Calculated properties

## Cl<sub>2</sub>OSr<sub>2</sub> (#65)
r2SCAN meta-GGA results
volume per atom: 24 Å³ per atom

## ZrO<sub>2</sub> (zirconia) (#205), at 8 GPa
HSE06@PBE results
computed smallest direct gap: 6.096 eV
lab value: ZrO2 (monoclinic, P21/c) at ambient pressure: smallest direct gap 5.3 eV (electron energy loss spectroscopy)

## ordered Ba<sub>1.5</sub>Sr<sub>0.5</sub>H<sub>3</sub>NSe<sub>6</sub> (#174), at 4 GPa
r2SCAN meta-GGA results
length of lattice vector a: 8.256 Å
unit-cell parameter c: 8.678 Å
D<sub>calc</sub>: 4.801 g/cm³
mean NN distance: 1.882 Å
d<sub>min</sub>(Ba–first shell): 3.232 Å
largest Ba–ligand distance in the first coordination shell: 3.689 Å

## Bi2Sb2SeTe5 (Pm)
DFT (PBEsol) results
computed E<sub>gap</sub>: 0.4 eV